Computed values

We ran DFT (PBEsol) on TiMoN2 [P-3m1] and found that its volume is 9.6 Å³/atom.
We ran PET-OMat-S (machine-learned potential) on NbW2Mo3Co7 [R3m] and found that its volume is 12.9 Å³/atom.
When Rb2PdPtO4 [Amm2] (-2.4% equibiaxial strain in (100)) is calculated with SevenNet-0 (machine-learned potential), the volume is 21.6 Å³/atom.
We ran r2SCAN meta-GGA on HfZr5C3N3 [Cm] (-1.2% equibiaxial strain in (001)) and found that its volume is 12.3 Å³/atom.
In experiments on C16H6Cl2N4 (P21/c) at ambient pressure, the volume is 11.69 Å³/atom (296 K, diffraction). When C16H6Cl2N4 [P21/c] (at 3 GPa) is calculated with r2SCAN+D4, the volume is 9.7 Å³/atom.
When chalcopyrite magnesium silicon arsenide (-3% equibiaxial strain in (100)) is calculated with DFT-LDA, the volume is 22.5 Å³/atom.
We ran HSE06 hybrid DFT on Mg2CuScS4 [Pmm2] and found that its volume is 22.2 Å³/atom.
When ordered Hg0.2Mg0.8S0.6Se0.4 [Imm2] is calculated with r2SCAN meta-GGA, the volume is 24.7 Å³/atom.
We ran HSE06 hybrid DFT on CoIn [Pm-3m] (remark: doubtful) and found that its volume is 17.5 Å³/atom.
We ran r2SCAN meta-GGA on BaSrMnO4 [I4mm] and found that its volume is 13.7 Å³/atom.
When PbRuO3 [P21/m] (at 8 gigapascals) is calculated with r2SCAN+D3(BJ), the volume is 12.2 Å³/atom.
We ran DFT-LDA on CsLiHgTe2 [I-4m2] and found that its volume is 30.8 Å³/atom.
We ran DFT (PBEsol) on In4B3N2As5 [R3m] and found that its volume is 17.0 Å³/atom.
We ran r2SCAN meta-GGA on InTe2 [P-3m1] (+0.5% equibiaxial strain in (10-10)) and found that its volume is 30.8 Å³/atom.
We ran N12 on MoPd2 [Cmcm] and found that its volume is 14.7 Å³/atom.
We ran DFT (PBEsol) on ordered Sc0.8In0.2N [I4/m] and found that its volume is 11.5 Å³/atom.
We ran r2SCAN meta-GGA on Sr2Ca4SeTe5 [C2/m] (uniaxially strained by +2% along [010]) and found that its volume is 33.5 Å³/atom.
We ran DFT (PBEsol) on ZnSnSb2 [I-42d] (+2.4% uniaxial strain along [110]) and found that its volume is 31.4 Å³/atom.
Experiment gives NO2 (P21/c) a volume of 13.54 Å³/atom (228 K, diffraction). We ran DFT-LDA on NO2 (nitrogen(IV) oxide) [P-1] and found that its volume is 10.3 Å³/atom.
When CaZn5Se2Te4 [P3m1] is calculated with r2SCAN meta-GGA, the volume is 28.6 Å³/atom.
We ran DFT (PBEsol) on MgHgCdS3 [P3m1] and found that its volume is 24.3 Å³/atom.
We ran r2SCAN meta-GGA on Co2Pt3Ni2 [Cm] and found that its volume is 13.0 Å³/atom.
When CoAu7Si2 [I4/mmm] is calculated with DFT (PBEsol), the volume is 16.8 Å³/atom.
We ran SevenNet-l3i5+D3(BJ) (machine-learned potential) on Ga4Al3SbAs6 [R3m] and found that its volume is 23.8 Å³/atom.